Calculations on Zr3S3Se2Te [Cm] (-4.5% biaxial strain in the (001) plane) with rev-vdW-DF2 yield a N(E) within ~0.2 eV of E_F of 0.182 states/eV per atom, an energy relative to the unstrained structure of 38.44 meV atom⁻¹ and a mean in-plane stress σ_∥ (positive = tensile) of -5.920 GPa.

Calculations on Fe2AlB2 MAB phase (ε_[100] = +3.6%, uniaxial) with r2SCAN yield a N(E) within ~0.2 eV of E_F of 0.164 states/eV per atom, a spin polarization near E_F of 46.28 %, a max. atomic spin moment m_s of 1.606 Bohr magnetons, an energy relative to the unstrained structure of 14.01 meV atom⁻¹ and a σ_uniaxial (tensile > 0) of 13.56 GPa. Experimentally, unstrained Fe2AlB2 (orthorhombic Fe2AlB2 type, Cmmm) has an ordered moment of 1.4 μB (for Fe, neutron powder diffraction).

With HSE06, we obtain for monoclinic Zr2Ta2NbCo [C2/m] (ε_[001] = +2%, uniaxial) a N(E) within ~0.2 eV of E_F of 0.364 states/eV per atom.

With r2SCAN, we obtain for tetragonal WRu8 [I4/mmm] a N(E) within ~0.2 eV of E_F of 1.043 states/eV per atom, an arithmetic mean of the Voigt and Reuss shear moduli of 174.5 GPa, a Young's modulus (Voigt–Reuss–Hill average) of 445.2 GPa, an elastic constant C11 of 604.4 GPa, an elastic constant C12 of 132.6 GPa and an elastic constant C13 of 255.6 GPa.

Calculations on trigonal SrLaPt2P2 [P-3m1] (+2% biaxial (0001) strain at constant perpendicular cell length) with HSEsol yield a N(E) within ~0.2 eV of E_F of 0.159 states/eV per atom.

With HSE12s, we obtain for tetragonal TaPd6Zn [P4/mmm] (under 3 GPa pressure) a N(E) within ~0.2 eV of E_F of 0.184 states/eV per atom.

Calculations on monoclinic ZrTi2PtSi4 [Pm] with r2SCAN+rVV10 yield a N(E) within ~0.2 eV of E_F of 0.456 states/eV per atom.

Calculations on hexagonal CaMg6Lu [P-6m2] with r2SCAN yield a N(E) within ~0.2 eV of E_F of 0.692 states/eV per atom, an arithmetic mean of the Voigt and Reuss shear moduli of 16.29 GPa, a Young's modulus (Voigt–Reuss–Hill average) of 42.71 GPa, an elastic constant C11 of 55.44 GPa, an elastic constant C12 of 39.77 GPa and an elastic constant C13 of 16.06 GPa.

Calculations on orthorhombic InGaAsSb [Pmmn] with r2SCAN (remark: doubtful) yield a N(E) within ~0.2 eV of E_F of 0.310 states/eV per atom.

With r2SCAN+rVV10, we obtain for rhombohedral TiSe2 [R-3m] a N(E) within ~0.2 eV of E_F of 0.231 states/eV per atom and an average Fermi velocity of 3.307 10⁵ m/s.

Calculations on tetragonal SrMoPO2 [P4/mmm] with PBEsol yield a N(E) within ~0.2 eV of E_F of 0.319 states/eV per atom.

Calculations on hexagonal Nb3Co3Ge2Si [P-62m] (fixed Nb3Ru3Ge2Si cell) with PBEsol yield a N(E) within ~0.2 eV of E_F of 0.919 states/eV per atom, a spin polarization near E_F of -1.49 % and a max. atomic spin moment m_s of 0.607 Bohr magnetons.

With LDA, we obtain for cubic Ni7Si [Fm-3m] a N(E) within ~0.2 eV of E_F of 1.405 states/eV per atom, a spin polarization near E_F of -50.39 % and a max. atomic spin moment m_s of 0.451 Bohr magnetons.

With r2SCAN, we obtain for tetragonal La2HfRh4Pb3 [P-4m2] a N(E) within ~0.2 eV of E_F of 0.625 states/eV per atom.

With r2SCAN, we obtain for Fe7Sn [I4/mmm] (-2% uniaxial strain along [001]) a N(E) within ~0.2 eV of E_F of 0.494 states/eV per atom, a spin polarization near E_F of -30.46 % and a max. atomic spin moment m_s of 2.687 Bohr magnetons.

Calculations on cubic Ti4B3C [Pm-3m] with BLYP yield a N(E) within ~0.2 eV of E_F of 0.522 states/eV per atom.

Calculations on tetragonal CoNi2Ga [P4/mmm] with r2SCAN yield a N(E) within ~0.2 eV of E_F of 0.582 states/eV per atom, an average Fermi velocity of 2.850 10⁵ m/s, a spin polarization near E_F of -62.22 % and a max. atomic spin moment m_s of 1.750 Bohr magnetons.

Calculations on cubic Ir3Ga [Fm-3m] with PBEsol yield a N(E) within ~0.2 eV of E_F of 1.861 states/eV per atom, an average Fermi velocity of 1.916 10⁵ m/s, a spin polarization near E_F of -7.38 % and a max. atomic spin moment m_s of 0.125 Bohr magnetons.

With HSE06, we obtain for Ir5Ni3 [I-4m2] (-2.4% biaxial strain in the (001) plane) a N(E) within ~0.2 eV of E_F of 0.888 states/eV per atom, an energy relative to the unstrained structure of 23.88 meV atom⁻¹ and a mean in-plane stress σ_∥ (positive = tensile) of -13.22 GPa.

With rev-vdW-DF2, we obtain for monoclinic WVTe4 [Cm] a N(E) within ~0.2 eV of E_F of 0.442 states/eV per atom.

Calculations on trigonal Co7Au2 [P-31m] (fixed Pd7Au2 cell) with PBEsol yield a N(E) within ~0.2 eV of E_F of 1.122 states/eV per atom, a spin polarization near E_F of -70.30 % and a max. atomic spin moment m_s of 1.910 Bohr magnetons.

With r2SCAN, we obtain for tetragonal VNi [P4/nmm] a N(E) within ~0.2 eV of E_F of 0.775 states/eV per atom and an average Fermi velocity of 2.908 10⁵ m/s.

Calculations on rhombohedral PtSe [R-3m] with optB88-vdW yield a N(E) within ~0.2 eV of E_F of 0.607 states/eV per atom and an average Fermi velocity of 5.791 10⁵ m/s.

With PBEsol, we obtain for monoclinic AuSi4Sb2 [C2/m] ((001) plane strained biaxially by -1%) a N(E) within ~0.2 eV of E_F of 0.322 states/eV per atom, an energy relative to the unstrained structure of 2.182 meV atom⁻¹ and a mean in-plane stress σ_∥ (positive = tensile) of -1.734 GPa.